DFT results

formula & space group & system & theory & remark & atomic volume [A^3/atom] & measured \\
\hline
ordered Ga0.6In0.4P0.8Sb0.2 & Cm, #8 & - & r2SCAN+rVV10 & - & 23.6 & - \\
PdCd & Pmma, #51 & - & PBEsol & - & 16.5 & PdCd (P4/mmm): volume = 16.64 Å³/atom (diffraction) \\
ordered Ga0.25Al0.75P0.25As0.75 & Cm, #8 & - & HSE06 & - & 22.3 & - \\
Cr4N & Cmmm, #65 & - & HISS & doubtful: it relaxed to a cell whose proportions differ from the given one's by over 8% & 10.1 & - \\
La3InS & Pm-3m, #221 & - & HSE06 & - & 33.2 & - \\
ferroelectric LiTaO3 & R3c & - & PET-OMat-S (machine-learned potential) & - & 10.8 & volume = 10.57 Å³/atom (293 K, diffraction) \\
ZrTe2 & R-3m, #166 & - & rVV10 & - & 31.9 & - \\
TiGe3O8 & P-4m2 & - & PET-OMAD-S (machine-learned potential) & - & 21.7 & - \\
Sr9Te2Se & C2/m, #12 & - & HSE06 & - & 48.1 & - \\
Ge5Si2C & P3m1 & - & mBEEF & - & 19.2 & - \\
LiCu3 & Pm-3m, #221 & - & mBEEF & - & 11.4 & - \\
Ti3Ru2Ir & P4/mmm, #123 & - & PBEsol & - & 14.3 & - \\
Cd2HgSSe2 & P1 & - & MACE-MPA-0 (machine-learned potential) & - & 29.1 & - \\
NaAgAl2S2Te2 & C2, #5 & - & LDA & - & 24.7 & - \\
BeZn5S3Te3 & P3m1, #156 & - & r2SCAN & - & 23.0 & - \\
BaSrI2Cl2 & R3m & - & HSE12 & - & 38.7 & - \\
KHSe & I4mm & - & vdW-DF2 & - & 28.2 & - \\
HgGaCl4 & P-1 & - & HSE06+D3(BJ) & - & 26.9 & - \\
AgAl4 & R-3m, #166 & ε_[11-20] = -2%, uniaxial & PBEsol & - & 16.1 & - \\
Pt2Se3Te & P3m1 & +1% uniaxial strain along [1-100] & r2SCAN+D3(BJ) & - & 21.7 & - \\
LaScSe3 & Pnma, #62 & - & r2SCAN & - & 26.0 & - \\
WMo2 & P4/mmm, #123 & - & rMS-RPBEl & - & 15.7 & - \\
chalcopyrite ZnSiP2 & I-42d & - & HSE06 & - & 19.0 & - \\
AgSi & Immm, #71 & - & HSE06 & - & 18.0 & - \\
AlRhPdZn & F-43m & - & SCAN+rVV10 & - & 13.3 & - \\
ordered Cd0.75Zn0.25O & P-43m, #215 & (110) biaxial strain, ε = +1% & vdW-DF3-opt1 & - & 15.2 & - \\
InBiO3 & R-3 & at 2 GPa & r2SCAN & - & 14.0 & InBiO3 (Pna21) at ambient pressure: volume = 13.99 Å³/atom (diffraction) \\
C2I4S2 & P21/c, #14 & - & rVV10 & - & 30.1 & - \\
La3FeIn & P4mm & - & r2SCAN+rVV10 & - & 28.6 & - \\
spinel ZnGa2O4 & - & - & GFN1-xTB (tight binding) & - & 11.7 & - \\
YInGe2O7 & C2, #5 & - & r2SCAN & - & 13.4 & - \\
TiV2C2 & R-3m, #166 & - & PET-OMAD-S (machine-learned potential) & - & 10.3 & - \\